With PET-OMAD-S (machine-learned potential), we obtain for the (100) surface of ZrTiTe3 (P21/m) (13.5 Å film) a surface energy per unit area of 0.71 J/m2.
Calculations on a substitutional Cd impurity at the Zn site (site 2 of 2) in MgZn2O3 (P21/m) (site fraction 1/8) with HSE06 yield a calculated widest DOS gap near the Fermi level E_F of 3.275 eV and a calculated gap between the highest occupied and lowest unoccupied levels of 3.275 eV. In the lab, MgZn2O3 (alloy, P63mc) shows a band gap of 3.99 eV (film, optical transmission).
With HSE06, we obtain for Ni6ZnGa8 (R-3) an average DOS within approximately ±0.4 eV of the Fermi level of 0.230 states/eV per atom.
With SG4, we obtain for Hg2Mo2Ni3Ir (I4mm) an average DOS within approximately ±0.4 eV of the Fermi level of 0.686 states/eV per atom and a mixing energy relative to HgMoIr2 and HgMoNi2 in the P4/mmm structure of 2.703 meV atom⁻¹.
Calculations on B2AsP (P-4m2) with PBEsol yield a median energy of optical transitions of 5.702 eV and a mixing energy relative to BP and BAs in the F-43m structure of 14.39 meV atom⁻¹.
With PET-OMat-S+D3(BJ) (machine-learned potential), we obtain for a substitutional Se impurity at the Br site in Cs4Cl3Br (Pm-3m) (site fraction 1/4) an energy of substitution of 2.92 eV.
With PET-OMAD-S (machine-learned potential), we obtain for Ta2S3 (P21/m) a formation energy from the elements of -1.13 eV atom⁻¹.
Calculations on a neutral vacancy on the Ir sublattice (next to 8 Ir and 4 Rh) in Ir3Rh2 (I4/mmm) (Rh-rich limit, 25-atom supercell) with TPSS (remark: doubtful: it includes the strain energy of another functional's geometry) yield a ΔE_f of 1.95 eV.
Calculations on the (010) Cd2HgS2Se surface (Imm2) (thickness t = 6.3 Å) with mBEEF yield an E_vac − E_CBM of 4.37 eV.
With PBEsol, we obtain for the (11-20) Ru2CoNi2Al3 surface (R3m) (thickness t = 6.1 Å) an average DOS within approximately ±0.2 eV of the Fermi level of 0.904 states/eV per atom, a spin polarization near E_F of -32.55 % and a max. atomic spin moment m_s of 1.817 Bohr magnetons.
Calculations on a substitutional Ag impurity at the Si site in akimotoite (MgSiO3) (site fraction 1/8) with r2SCAN yield a net μ_spin per cell of 1 Bohr magnetons and a max. atomic spin moment m_s of 0.385 Bohr magnetons.
Calculations on SrAl2Ge2 (Fmmm) with r2SCAN (remark: doubtful: it relaxed to a cell whose proportions differ from the given one's by over 8%) yield an average volume per atom of 22.4 Å³/atom.
With PBEsol, we obtain for a substitutional Pb impurity at the Ca site in CaYSc2Se4 (P2/m) (site fraction 1/4) an energy of substitution of 3.80 eV.
Calculations on VMoPt14 (P4/mmm) with HSE06 yield an average DOS within approximately ±0.4 eV of the Fermi level of 0.700 states/eV per atom, a spin polarization near E_F of 7.88 % and a max. atomic spin moment m_s of 1.899 Bohr magnetons.
With r²SCAN+SOC, we obtain for Ca substituting for Rb in RbKCuAs (P21/m) (1 in 8) (remark: doubtful: it includes the strain energy of another functional's geometry) an energy of substitution of 0.64 eV.
With r2SCAN, we obtain for L12 FeNi3 (Pm-3m) a longitudinal wave speed c_L in a polycrystal of 6.263 km/s, an aggregate shear-wave velocity V_S of 3.419 km/s and a Debye temperature Θ_D from the average sound velocity of 512.8 K. When FeNi3 (phase not stated) is measured, the Debye temperature is 400 K (calorimetric, approximate value, specific heat).
With DD-RSH-CAM, we obtain for anatase TiO2 (I41/amd) a calculated widest DOS gap near the Fermi level E_F of 4.645 eV and a calculated gap between the highest occupied and lowest unoccupied levels of 4.645 eV. In the lab, it shows a band gap of 3.2 eV (anatase).
Calculations on the (001) Fe3Pt2Pd surface (P2/m) (thickness t = 6.5 Å) with PBEsol+SOC yield a surface energy per unit area of 2.02 J/m2.
With r2SCAN, we obtain for CuInGa3 (P21/m) a formation energy from the elements of 0.02 eV atom⁻¹.
With PBEsol, we obtain for a (110)-oriented film of PtAg (approx. thickness: 8 Å, orientation: {100} (parent cubic basis)) a lattice parameter a of 3.923 angstrom, a cell parameter along the b axis of 8.175 angstrom, an average nearest-neighbor distance of 2.744 angstrom and a vertical height h between the lowest and highest atoms of 6.098 angstrom.
With HSE06, we obtain for Cd3Zn2Te5 (Cm) a shortest interatomic distance of 2.660 angstrom.
Calculations on CaZrF6 (Cmme) with HSE06 yield a calculated widest DOS gap near the Fermi level E_F of 8.635 eV and a calculated gap between the highest occupied and lowest unoccupied levels of 8.635 eV.
With PBEsol, we obtain for Zr6NiSi5 (C2/m) (two dopants in close proximity) (remark: doubtful) an energy of the pair relative to the two isolated defects of 0.978 eV.
Calculations on a substitutional Cd impurity at the In site (site 1 of 4) in In4Ga4Se7Te (P1) (site fraction 1/8) with HSE06+D3(BJ) (remark: doubtful: it includes the strain energy of another functional's geometry) yield an energy of substitution of 0.99 eV.
Calculations on Sn5Te7 (P-3m1) with r²SCAN+rVV10 yield a formation energy from the elements of -0.24 eV atom⁻¹.
Calculations on a neutral vacancy on the Ba sublattice in BaGa2Se2Te2 (Cccm) (42-atom cell, μ_i = μ_i(pure element)) with PET-MAD-S 1.6 (machine-learned potential) yield a ΔE_f of 6.15 eV.
With r²SCAN+D3(BJ), we obtain for the (001) CaLaSi2 surface (Cmcm) (thickness t = 9.8 Å) an average DOS within approximately ±0.2 eV of the Fermi level of 0.498 states/eV per atom.
With HSE06, we obtain for neutral O at an interstitial site in LaCu2Zn10 (P-1) (26-atom cell, μ_i = μ_i(pure element)) (remark: doubtful: it includes the strain energy of another functional's geometry) a ΔE_f of -1.95 eV.
With PBEsol, we obtain for Co3Pt4Ni (I4/mmm) an average DOS within approximately ±0.4 eV of the Fermi level of 1.212 states/eV per atom, a spin polarization near E_F of -48.76 % and a max. atomic spin moment m_s of 1.909 Bohr magnetons.
Calculations on a neutral vacancy on the Mo sublattice in MoPd4 (R-3m) (35-atom supercell) with r2SCAN yield an average DOS within approximately ±0.4 eV of the Fermi level of 1.046 states/eV per atom.
Calculations on the (10-10) Nb2Ru surface (P-3m1) (thickness t = 11.7 Å) with AM05 yield a WF of 3.45 eV.
Calculations on the (110) Hf2Pt3Pd surface (P4mm) (thickness t = 9.7 Å) with PET-MAD-S 1.6 (machine-learned potential) yield a surface energy per unit area of 1.55 J/m2.